Simulation summary

DFT (r2SCAN) gives hexagonal Nb2MnCo3 [P6_3/mmc] a volume of 13.2 Å³/atom.

DFT (r2SCAN) gives the (100) surface plane of orthorhombic CaRu2Ga3 [Cmcm] a WF of 3.13 eV.

DFT (r2SCAN) predicts that cubic BaCd [Pm-3m] has a net magnetic moment μ of 0.00 Bohr magnetons per atom.

DFT (r2SCAN) gives the (11-20) surface plane of rhombohedral Mn5Co2 [R-3m] a WF of 4.42 eV.

DFT (r2SCAN) predicts that orthorhombic Cu2HgSiS4 [Pmn2_1] has a volume of 19.2 Å³/atom.

r²SCANh predicts that rhombohedral thorium(IV) nitride [R-3m] has a volume of 16.9 Å³/atom. In experiments on Th3N4 (R-3m), the volume is 16.96 Å³/atom (diffraction).

hybrid DFT (HSE06) predicts that monoclinic NaGa5O8 [Cm] has a ΔEf of -1.94 eV atom⁻¹.

DFT (r2SCAN) predicts that rhombohedral KSmO2 [R-3m] has a ρ_calc of 5.39 g/cm3 and a signed distance to the hull of all other phases (positive above) of -129 meV/atom. Measurements on it find a density of 5.45 g/cm³ (α-NaFeO2 type, X-ray density).

DFT (r2SCAN) predicts that rock-salt lanthanum monoselenide [Fm-3m] has a ρ_calc of 6.35 g/cm3, a signed distance to the hull of all other phases (positive above) of -113 meV/atom and an electronic DOS g(EF) of 0.62 per eV per atom.

rev-vdW-DF2 predicts that Sr2Bi2S5 [P-3m1] has a ρ_calc of 5.22 g/cm3 and a signed distance to the hull of all other phases (positive above) of 46 meV/atom.

DFT-PBEsol gives tetragonal CoIr3 [I4/mmm] a net magnetic moment μ of 0.00 Bohr magnetons per atom.

DFT (r2SCAN) gives Zr2Co2Zn [Immm] a net magnetic moment μ of 0.00 Bohr magnetons per atom.

PBEsol+DMFT at 600 K, paramagnetic predicts that orthorhombic Na4Mn2O5 [Fddd] has a max. local √⟨m_z²⟩ (DMFT) of 3.94 μB, a maximum persistent local moment μ_loc (one Cartesian component, paramagnetic DMFT) of 3.85 μB and a DMFT bandgap Eg in the PM phase of 1.7 eV.

the RPA on formation and cohesion (on r²SCAN's orbitals) gives orthorhombic Na3BeAlSi2O8 [P2_12_12] a cohesive energy in the random-phase approximation of 5.43 eV atom⁻¹ and a RPA formation energy of -2.90 eV atom⁻¹.

DFT (r2SCAN) predicts that Ti2V2C3 [R-3m] has a ΔEf of -0.80 eV atom⁻¹.

hybrid DFT (HSE06) predicts that orthorhombic antimony selenobromide [Pnma] has a computed bandgap energy of 1.89 eV. When SbSeBr (Pnma) is measured, the band gap is 1.84 eV (SbSI type).

DFT (r2SCAN) predicts that orthorhombic Nd2ThSi4 [Immm] has a ρ_calc of 6.68 g/cm3, a signed distance to the hull of all other phases (positive above) of -8 meV/atom and an electronic DOS g(EF) of 0.42 per eV per atom.

DFT (r2SCAN) gives monoclinic BaCaCoN2 [C2/m] (remark: not an altermagnet) a transport spin polarization for the optimal current direction of 0.00 %, a largest altermagnetic splitting between spin-up and spin-down bands of 0.00 eV and an average altermagnetic (AM) splitting of opposite-spin bands of 0.000 eV.

G0W0 with the Bethe-Salpeter equation (from r²SCAN) predicts that tetragonal La2MoO6 [I-42m] has a G0W0-BSE energy of the first direct exciton of 4.66 eV and a computed binding energy of the exciton associated with the optical gap of 1.39 eV.

r²SCANh predicts that LaCoO3 [C2/c] has a computed bandgap energy of 1.78 eV. In experiments on LaCoO3 (R-3c), the band gap is 0.3 eV (at an unstated temperature, by optical conductivity).

DFT (r2SCAN) gives the (21-1) surface of Ag2Au2In [C2/m] an E_surf of 0.79 J m-2.

DFT (r2SCAN) gives the (111) surface plane of orthorhombic HfP2S6 [Fdd2] (remark: may be polar) an E_surf of 0.17 J m-2.

derived from VASP (r²SCAN) and from the RPA on formation and cohesion (on r²SCAN's orbitals) predicts that orthorhombic La3SbTe2 [Immm] has a RPA–DFT formation energy discrepancy of 0.159 eV atom⁻¹.

derived from DFT (r²SCAN) gives BaS4O13 [C2/c] a r2SCAN mean-field band gap underlying one-shot GW of 5.73 eV.